Calculated properties

K₂ThSnSe₃S in Pm by DFT-r2SCAN -> formation energy -1.53 eV/atom
lanthanum cobalt gallium boride LaCo₂Ga₂B in P4/mmm, +1.12% shear deformation between [100] and [001] by DFT-r2SCAN -> magnetic moment 0.30 μB/atom
W₂TiSi₂C₅ in R3m, uniaxially strained by +3% along [0001], zero transverse strain by DFT-PBEsol -> lowest optical phonon at the zone centre (negative if imaginary) 46.39 cm⁻¹
cubic MgO₂, (001)-plane biaxial strain: -1.5% by SevenNet-0 (machine-learned potential) -> energy relative to the unstrained cell 2.832 meV/atom, mean in-plane stress, positive in tension -3.157 GPa
AgNO₃ in R3̄c by DFT-PBEsol -> volume 12.8 Å³/atom [lab value: AgNO3 (Pbca): volume = 12.97 Å³/atom (diffraction)]
intermetallic PdPt₂Bi₂ in R3̄m by DFT-r2SCAN -> formation energy -0.24 eV/atom
intermetallic Au₅Ag in Cmmm, under uniaxial strain of -0.5% in the [010] direction by DFT-r2SCAN -> lattice constant a 4.100 Å, lattice constant b 12.48 Å, lattice constant c 4.097 Å, density 17.32 g/cm³, mean distance to the nearest neighbour 2.898 Å, shortest distance from Ag to its first shell of neighbours 2.898 Å
RbCsZn₂AsP in C2/m by PET-MAD-S 1.6 (machine-learned potential) -> formation energy -0.57 eV/atom
yttrium indium sulfide YInS₂ in R3̄m by SevenNet-l3i5 (machine-learned potential) -> bulk modulus 36 GPa
In₅N₂P₂As in R3m, (0001)-plane biaxial strain: +0.8% by DFT-HSE06 -> density of states within about 0.2 eV of the Fermi level 0.057 states/eV per atom, energy relative to the unstrained cell 1.264 meV/atom, mean in-plane stress, positive in tension 1.158 GPa
Ba₂Ag₂SeTeCl₂ in P4mm by PET-MAD-S 1.6+D3(BJ) (machine-learned potential) -> formation energy -1.74 eV/atom
lanthanum tantalum oxide LaTaO₄ in I4₁/a, at p = 1.5 GPa by r2SCAN+D3(BJ)-ATM -> static dielectric constant 16.4 [lab value: LaTaO4 (monoclinic P21/c) at ambient pressure: static permittivity = 21.2 (ceramic, 300 K, infrared reflectivity fit)]
In₂PbICl₅ in P1 by DFT-PBEsol -> electron effective mass 1.22 m_e
CaTiF6 in Fm-3m by r2SCAN+D3(BJ)-ATM -> static dielectric constant 5.8
P₂Te₂O₇ in C2/m by DFT-HSE06 (remark: doubtful) -> hole mass (harmonic mean over directions) 1.785 m_e
titanium cobalt silicide Ti₄CoSi in I422 by DFT-PBEsol -> resistivity times mean free path, ρλ (in the basal plane) 28.90 10⁻¹⁶ Ω m², resistivity times mean free path, ρλ (along c) 8.389 10⁻¹⁶ Ω m², Poisson's ratio (Hill average) 0.380, longitudinal speed of sound in a polycrystal 6.213 km/s, transverse speed of sound in a polycrystal 2.736 km/s, elastic Debye temperature 375.5 K
K2CdSnS4 in I-42m, +1.5% biaxial strain in the (110) plane, other dimensions held by DFT-PBEsol -> lowest optical phonon at the zone centre (negative if imaginary) 63.69 cm⁻¹, mean electronic relative permittivity 5.028, long-wavelength refractive index (mean over directions) 2.242
ScTiRh in P4/nmm by r2SCAN+SOC -> formation energy -0.65 eV/atom
Al5AsSb4 in R3m by PET-MAD-S 1.6 (machine-learned potential) -> volume 28.2 Å³/atom
intermetallic VNiPt₂ in P4/mmm by PET-OMat-S (machine-learned potential) (remark: without LO-TO splitting) -> highest zone-center phonon 213 cm-1
intermetallic LiNiAl₂ in Fm3̄m by DFT-HSE06 -> volume 12.4 Å³/atom
molybdenum carbide MoC in Cmcm by DFT (LDA) -> density of states within about 0.2 eV of the Fermi level 0.508 states/eV per atom, mean Fermi velocity 5.788 10⁵ m/s
titanium tantalum carbide TiTa₂C₂ in Immm by DFT-PBEsol -> bulk modulus 229 GPa
strontium calcium oxide SrCaO₂ in I4₁/amd by WC -> electron effective mass 0.55 m_e
InAl4Sb5 in I-4m2, -2.4% biaxial strain in the (001) plane by r2SCAN+D3(BJ)-ATM -> static dielectric constant 12.1
Au₂P₂Se₃O in Cm by HSE06+D3(BJ) -> volume 20.6 Å³/atom
In₂SeI₄ in I4/mmm by DFT-r2SCAN -> formation energy -0.39 eV/atom
wurtzite SiGe in P6₃mc, (0001)-plane biaxial strain: -1.2% by M08-HX -> theoretical band gap 2.84 eV [lab value: Si0.5Ge0.5 (alloy, amorphous): optical gap = 1.45 eV (film, hydrogenated a-Si,Ge:H, about 50 at.% Ge, glow discharge, Tauc plot)]
TiCr2 in Fd-3m by DFT-r2SCAN (remark: without LO-TO splitting) -> highest zone-center phonon 411 cm-1
MnP-type ZrTe in Pnma by DFT-r2SCAN -> density of states within about 0.2 eV of the Fermi level 0.391 states/eV per atom
intermetallic MgYIr₂Ga₂ in P3̄m1, (0001)-plane biaxial strain: -1% by DFT-r2SCAN -> density of states within about 0.2 eV of the Fermi level 0.258 states/eV per atom, energy relative to the unstrained cell 3.607 meV/atom, mean in-plane stress, positive in tension -3.303 GPa
zirconium titanium lead oxide ZrTiPbO₂ in Cmcm by optB88-vdW (remark: doubtful) -> volume 15.8 Å³/atom